Computed values

## Cr3Si-type V<sub>3</sub>Ni
DFT-PBEsol results
calculated band gap: 0.0 eV
observed: band gap 0 eV (A15, a metal, no gap)

## PbGeSSe [Pmn2<sub>1</sub>], +1.5% shear strain between [001] and [100]
GLLB-SC results
calculated band gap: 0.8 eV

## strontium carbodiimide [R-3m], on the lattice of CaCN2
HSE06@PBE results
calculated band gap: 4.8 eV

## Cu-Co-Ga compound Cu<sub>2</sub>CoGa [Fm-3m]
DFT-PBEsol results
calculated band gap: 0.0 eV

## TiSSe, ultrathin sheet, on the lattice of ZrSSe
DFT (LDA) results
calculated band gap: 0.3 eV

## hafnium ruthenium molybdenum nitride (HfRuMoN<sub>3</sub>) [I4mm], at 8 GPa
DFT-PBEsol results
calculated band gap: 0.0 eV

## C [Fd-3m], -1.5% biaxial strain in the (111) plane
GW (G0W0@PBE) results
calculated band gap: 5.4 eV
observed: unstrained C (diamond, Fd-3m): band gap 5.48 eV (298 K)

## InAlAsSb [Pmm2]
DFT-HSE06 results
calculated band gap: 0.7 eV

## α-Ti [P63/mmc]
WC results
calculated band gap: 0.0 eV
observed: band gap 0 eV (a metal, no gap)

## Ge<sub>4</sub>S<sub>2</sub>SeTe [Pm], +2% biaxial strain in the (001) plane
HSE06@PBE results
remark: doubtful: the step to a band edge, which was taken from another method's bands, may not hold here
calculated band gap: 0.9 eV

## antifluorite disilver telluride
DFT-PBEsol results
calculated band gap: 0.0 eV
observed: Ag2Te (P21/c): band gap 0.03 eV (p-type sample, from transport analysis assuming acoustic phonon scattering (r = 0))

## SnGeO<sub>2</sub> [Pmn2<sub>1</sub>]
HSEsol results
calculated band gap: 2.0 eV

## GeSi3 [P3m1]
DFT-HSE06 results
calculated band gap: 1.0 eV

## SnSi7 [P-43m]
GW (G0W0@PBE) results
calculated band gap: 0.7 eV

## Mo₄SSeTe₆ [No. 156]
DFT (LDA) results
remark: doubtful: the gap is so narrow that the bands may be crossed or inverted
calculated band gap: 0.0 eV

## Cd<sub>2</sub>SSe [P-4m2]
GW (G0W0@PBE) results
calculated band gap: 1.3 eV